Computed values

* zinc-blende MgSe (space group F-43m): PBE relative permittivity ε_r (electronic contribution, averaged over directions) 4.646, direction-averaged n(0) 2.155, refractive index difference n_e − n_o 0.000 [measured: MgSe (phase not stated): refractive index = 2.44 (at 589 nm); MgSe (rock salt, Fm-3m): electronic permittivity = 5.9]
* monoclinic Tl3AsSeS2 (space group Cm, No. 8): r2SCAN (remark: doubtful) relative permittivity ε_r (electronic contribution, averaged over directions) 8.792, direction-averaged n(0) 2.965
* cubic Li4Na3AgS4 (space group P-43m, No. 215): PBE relative permittivity ε_r (electronic contribution, averaged over directions) 4.220
* orthorhombic YScAlInN4 (space group Pmm2, No. 25): PBE relative permittivity ε_r (electronic contribution, averaged over directions) 8.440, direction-averaged n(0) 2.905
* Sc2BiAlO6 (space group R-3): PBE relative permittivity ε_r (electronic contribution, averaged over directions) 4.946, direction-averaged n(0) 2.224, refractive index difference n_e − n_o -0.371
* orthorhombic Y2Sc3In3N8 (space group Pmm2, No. 25): PBE (remark: doubtful) relative permittivity ε_r (electronic contribution, averaged over directions) 9.902, direction-averaged n(0) 3.147
* cubic MgZnAl4O8 (space group F-43m, No. 216): PBEsol relative permittivity ε_r (electronic contribution, averaged over directions) 3.272
* trigonal Hf3Se5S (space group P31m, No. 157): PBE+D3(BJ) (remark: doubtful) relative permittivity ε_r (electronic contribution, averaged over directions) 11.96, direction-averaged n(0) 3.459
* CaF2 (space group Fm-3m): PBEsol relative permittivity ε_r (electronic contribution, averaged over directions) 2.318, direction-averaged n(0) 1.522, refractive index difference n_e − n_o 0.000 [measured: electronic permittivity = 2.06, refractive index = 1.434 (at 589 nm); CaF2 (Fm-3m): size of the birefringence = 0.0025 (evaporated film, from columnar microstructure, optic axis normal to film)]
* monoclinic Ba2SeSO6 (space group Pm, No. 6): PBEsol relative permittivity ε_r (electronic contribution, averaged over directions) 3.387, direction-averaged n(0) 1.840
* tetragonal Pb2HfZrO6 (space group P4/mmm, No. 123): PBEsol relative permittivity ε_r (electronic contribution, averaged over directions) 6.830
* Rb2TeBr5Cl (space group I4mm): LDA relative permittivity ε_r (electronic contribution, averaged over directions) 4.661, direction-averaged n(0) 2.159
* tetragonal Li2ClF (space group P4/mmm, No. 123): PBEsol relative permittivity ε_r (electronic contribution, averaged over directions) 2.605, direction-averaged n(0) 1.614, refractive index difference n_e − n_o -0.039
* tetragonal HfZrTi2O8 (space group P-4m2, No. 115): PBEsol relative permittivity ε_r (electronic contribution, averaged over directions) 6.808
* MgCdZnO3 (space group P-3m1): PBE (remark: doubtful) relative permittivity ε_r (electronic contribution, averaged over directions) 5.352, direction-averaged n(0) 2.313
* cubic ordered SrTe0.75S0.25 (space group Pm-3m, No. 221): r2SCAN relative permittivity ε_r (electronic contribution, averaged over directions) 5.074, direction-averaged n(0) 2.252, refractive index difference n_e − n_o 0.000